Re substituting for Mg in orthorhombic MgSiN2 (Pna21) (12.5% Re) was studied in r²SCAN0 (remark: doubtful), where its calculated widest band gap in the vicinity of the Fermi level equals 2.863 eV. In the lab, undoped MgSiN2 (wurtzite-type superstructure, orthorhombic, Pna21) shows a band gap of 5.6 eV (powder, X-ray absorption and emission spectroscopy).

Within HSE06, Cl_O (next to 4 Gd) in pyrochlore gadolinium zirconate (1 out of 28) is found to have a calculated widest band gap in the vicinity of the Fermi level of 4.949 eV and a calculated HOMO-LUMO gap of 0.000 eV.

Within HSE06, scheelite-type hafnium germanate is found to have a calculated widest band gap in the vicinity of the Fermi level of 6.208 eV and a calculated HOMO-LUMO gap of 6.208 eV.

MgZnS2 (I-42d) was studied in GW (G0W0@r²SCAN), where its calculated widest band gap in the vicinity of the Fermi level equals 4.209 eV and its calculated HOMO-LUMO gap equals 4.209 eV.

Within optB86b-vdW, V_Li⁰ (site 2 of 2) in LiO (lithium peroxide) (No. 187) (48-atom host supercell) is found to have a calculated widest band gap in the vicinity of the Fermi level of 1.968 eV and a calculated HOMO-LUMO gap of 0.000 eV. Measurements on undoped LiO (P63/mmc) find an optical gap of 3.0 eV (powder, 295 K, UV/Vis diffuse reflectance).

Within LDA, Na_Cu in 2H delafossite copper aluminum oxide (doped with 12.5% sodium) is found to have a calculated widest band gap in the vicinity of the Fermi level of 1.669 eV and a calculated HOMO-LUMO gap of 1.669 eV.

Within DD-r²SCANH, V_S⁰ (site 4 of 5) in Sn3ZrS5Se3 (No. 156) (36-atom host supercell) is found to have a calculated widest band gap in the vicinity of the Fermi level of 1.582 eV and a calculated HOMO-LUMO gap of 1.582 eV.

Within HSE06, Br_Se (site 2 of 3) in Sn3HfS5Se3 (No. 8) (1 out of 6) is found to have a calculated widest band gap in the vicinity of the Fermi level of 1.052 eV and a calculated HOMO-LUMO gap of 0.000 eV.